{"formula": "BaRuCoO5", "sg": "C2/c", "case": "(110) surface, 10.4 Å film", "xc": "r2SCAN meta-GGA", "remark": "doubtful", "maximum local spin moment [μ_B]": 2.677}
{"formula": "Fe2Pd5", "sg": "C2/c", "case": "(001) surface, 3.5 Å film", "xc": "DFT (PBEsol)", "remark": "doubtful: the result may have an error that comes from the set-up or the analysis", "maximum local spin moment [μ_B]": 3.257}
{"formula": "Mn3FeS6", "sg": "R-3", "xc": "HSE06 hybrid DFT", "maximum local spin moment [μ_B]": 4.255}
{"formula": "TlLiNa2Cl6", "sg": "R3, rhombohedral", "case": "neutral sodium vacancy (site 1 of 2), 40-atom simulation cell", "xc": "DFT-LDA", "remark": "doubtful: the cell's symmetry or starting geometry may have kept it from a lower structure", "maximum local spin moment [μ_B]": 0.156}
{"formula": "MnLa4OSe6", "sg": "P63mc, hexagonal", "xc": "MS-PBEl", "maximum local spin moment [μ_B]": 4.346}
{"formula": "Ba2CoB2O6", "sg": "C2/m", "case": "(010) surface, 7.9 Å film", "xc": "HISS", "remark": "not the ground state", "maximum local spin moment [μ_B]": 2.713}
{"formula": "KCrOsO6", "sg": "P312", "case": "(11-20) surface, 5.1 Å film", "xc": "DFT-LDA", "remark": "not the ground state", "maximum local spin moment [μ_B]": 0.954}
{"formula": "VCsS3", "case": "slab cut parallel to the (100) plane, approximately 10 Å thick, indexed in the unit cell of the ordered structure", "xc": "DFT (PBEsol)", "maximum local spin moment [μ_B]": 0.720}
{"formula": "Fe2P2O7", "sg": "C2/m, monoclinic", "xc": "mBEEF", "maximum local spin moment [μ_B]": 3.705}
{"formula": "FeLaBa2O6", "sg": "Fm-3m, cubic", "xc": "r2SCAN+rVV10", "remark": "not the ground state", "maximum local spin moment [μ_B]": 2.550}
{"formula": "Nb2CuO6", "sg": "P-1, triclinic", "case": "gold substituting for copper, 1-in-4 replacement", "xc": "DFT (PBEsol)", "remark": "not the ground state", "maximum local spin moment [μ_B]": 0.461}
{"formula": "ordered Ba0.5Sr0.5RuO3", "sg": "I-42m, tetragonal", "xc": "sX-LDA", "maximum local spin moment [μ_B]": 2.223}
{"formula": "CeTeCl", "case": "slab cut parallel to the (001) plane, thickness ≈ 8 Å, S substituted for the outermost Te", "xc": "HSE06 hybrid DFT", "maximum local spin moment [μ_B]": 0.993}
{"formula": "RbUO3", "sg": "Pm-3m", "expt.": "ordered moment = 0.2 μB (for U, low-temperature neutron powder diffraction)", "xc": "HSE06 hybrid DFT", "maximum local spin moment [μ_B]": 1.072}
{"formula": "RhNaF6 (001)", "sg": "Fm-3m, cubic", "case": "4.2-Å-thick slab", "xc": "HSE06 hybrid DFT", "maximum local spin moment [μ_B]": 1.180}
{"formula": "L12 Pt3Cr", "case": "gallium substituting for chromium, 1-in-8 replacement", "xc": "HSE06 hybrid DFT", "maximum local spin moment [μ_B]": 3.439}
{"formula": "IrNbBa2O6", "sg": "Fm-3m, cubic", "case": "bismuth substituting for barium, 1-in-8 replacement", "xc": "TASK", "maximum local spin moment [μ_B]": 0.168}
{"formula": "NdTlSe2", "sg": "R-3m", "case": "(11-20) surface, 4.2 Å film", "xc": "MS0", "remark": "not the ground state", "maximum local spin moment [μ_B]": 2.615}
{"formula": "TiVRhGa", "sg": "F-43m", "case": "(110) surface, 10.8 Å film", "xc": "HSE06 hybrid DFT", "maximum local spin moment [μ_B]": 2.535}
{"formula": "VRbOBr4", "sg": "C2, monoclinic", "case": "neutral oxygen vacancy, 28-atom simulation cell", "xc": "rVV10", "remark": "doubtful: differences from other cells or methods may come from unequal k-meshes, smearings or other settings", "maximum local spin moment [μ_B]": 0.786}
{"formula": "CuCo3Mg2O8", "sg": "R3m, rhombohedral", "xc": "r2SCAN+rVV10", "maximum local spin moment [μ_B]": 0.571}
{"formula": "MnCa2SbO6", "sg": "P21/m, monoclinic", "xc": "r2SCAN+rVV10", "remark": "not the ground state", "maximum local spin moment [μ_B]": 3.473}
{"formula": "SnZr2HfSe8", "sg": "P-3m1, trigonal", "case": "niobium substituting for hafnium, 1-in-4 replacement", "xc": "rVV10", "maximum local spin moment [μ_B]": 0.635}
{"formula": "La2WO6", "sg": "P21/c", "case": "Cl substituting for O (site 2 of 3), 8.33% Cl", "xc": "TASK", "remark": "doubtful: differences from other cells or methods may come from unequal k-meshes, smearings or other settings", "maximum local spin moment [μ_B]": 0.723}